Task: estimate the LDA result for a neutral S vacancy (site 3 of 4) in W3S4Se2 in Cm (27-atom cell).
Answer: calculated width of the largest electronic gap close to EF 0.594 eV and calculated ε(lowest unoccupied) − ε(highest occupied) 0.594 eV

Q: What does HSE06 give for Ge2N2O in Cmc2_1?
A: The calculated width of the largest electronic gap close to EF is 3.971 eV and the calculated ε(lowest unoccupied) − ε(highest occupied) is 3.971 eV.

In experiments on undoped GeBi4Te7 (P-3m1), the band gap is 0.22 eV (0 K, intrinsic conductivity against temperature).
Task: estimate the LDA (VWN) result for As substituting for Te (site 2 of 4) in GeBi4Te7 in P-3m1 (14.3% As).
Answer: calculated width of the largest electronic gap close to EF 0.287 eV and calculated ε(lowest unoccupied) − ε(highest occupied) 0.000 eV

Task: estimate the HSE06 result for ordered In0.625Sc0.375N in Cmm2.
Answer: calculated width of the largest electronic gap close to EF 1.942 eV and calculated ε(lowest unoccupied) − ε(highest occupied) 1.942 eV

Q: What does PBEsol give for a neutral Sr vacancy defect in cubic SrF2 in Fm-3m (simulation box of 24 atoms)?
A: The calculated width of the largest electronic gap close to EF is 7.042 eV and the calculated ε(lowest unoccupied) − ε(highest occupied) is 0.000 eV.

Experiment gives undoped SnS2 (4-layer polytype, P63mc) a band gap of 2.22 eV (optical absorption).
Q: What does LDA give for Cl at the S position (site 2 of 2) in 4H-SnS2 (with 25% chlorine)?
A: The calculated width of the largest electronic gap close to EF is 0.694 eV and the calculated ε(lowest unoccupied) − ε(highest occupied) is 0.000 eV.

Task: estimate the PBE0 result for AlTlPAs in R3m.
Answer: calculated width of the largest electronic gap close to EF 0.739 eV and calculated ε(lowest unoccupied) − ε(highest occupied) 0.739 eV

Experimentally, undoped Si3N4 (amorphous) has a band gap of 5.0 eV (approximate value).
Task: estimate the HSE06@PBE result for a neutral interstitial O atom in β-Si3N4 in P6_3/m (simulation box of 28 atoms).
Answer: calculated width of the largest electronic gap close to EF 5.340 eV and calculated ε(lowest unoccupied) − ε(highest occupied) 5.340 eV

Task: estimate the vdW-DF-cx result for Mg at the Li position in LiOH in P4/nmm (1/16 substitution).
Answer: calculated width of the largest electronic gap close to EF 3.719 eV and calculated ε(lowest unoccupied) − ε(highest occupied) 0.000 eV

In the lab, undoped HfS2 (P-3m1) shows a band gap of 2.0 eV (indirect).
Q: What does optB88-vdW give for a neutral interstitial H atom in 1T-HfS2 (simulation box of 27 atoms)?
A: The calculated width of the largest electronic gap close to EF is 0.863 eV and the calculated ε(lowest unoccupied) − ε(highest occupied) is 0.000 eV.

Task: estimate the HSE06@PBE result for a neutral Br interstitial in Ca2NBr in R-3m (biaxially strained by +2.25% in the (0001) plane (ordered-cell indices), supercell of 28 atoms) (remark: doubtful).
Answer: calculated width of the largest electronic gap close to EF 2.663 eV

Q: What does r²SCAN give for Al substituting for Ge (site 5 of 7) in SiGe7 in P3m1 (1 in 28)?
A: The calculated width of the largest electronic gap close to EF is 0.210 eV and the calculated ε(lowest unoccupied) − ε(highest occupied) is 0.000 eV.